At the r2SCAN meta-GGA level, Sm4O4Se3 in Amm2 shows a formation energy from the elements of -3.07 eV atom⁻¹.
According to r2SCAN+U, CaY3Ti4O12 in P1, #1 has a formation energy from the elements of -3.56 eV atom⁻¹.
At the r2SCAN+rVV10 level, Ba4AuAsI2 in P2/m, #10 shows a formation energy from the elements of -1.44 eV atom⁻¹.
At the r2SCAN meta-GGA level, Sm2Ni2In in Cmmm, #65 shows a formation energy from the elements of -0.50 eV atom⁻¹.
According to r2SCAN meta-GGA, Sm2CdGe2 in P4/mbm has a formation energy from the elements of -0.83 eV atom⁻¹.
According to r2SCAN+rVV10, Ca5BiP2 in I4/mcm, #140 has a formation energy from the elements of -1.24 eV atom⁻¹.
At the r2SCAN meta-GGA level, V6NiRu5 in Imm2, #44 shows a formation energy from the elements of -0.27 eV atom⁻¹.
At the r2SCAN meta-GGA level, Sm5Ir3 in P4/ncc, #130 shows a formation energy from the elements of -0.77 eV atom⁻¹.
Measurements on PtSb2 (Pa-3) find a formation enthalpy of -159.6 kJ/mol, or -0.5514 eV/atom (powder, high-temperature direct synthesis calorimetry). According to revTPSS, pyrite-type PtSb2 has a formation energy from the elements of -0.46 eV atom⁻¹.
At the revTPSS level, half-Heusler HoNiSb shows a formation energy from the elements of -0.92 eV atom⁻¹.
According to r2SCAN+U, Ag2NiCoF7 in Imma, #74 has a formation energy from the elements of -1.86 eV atom⁻¹.
According to r2SCAN0, spinel LiTi2O4 has a formation energy from the elements of -3.17 eV atom⁻¹.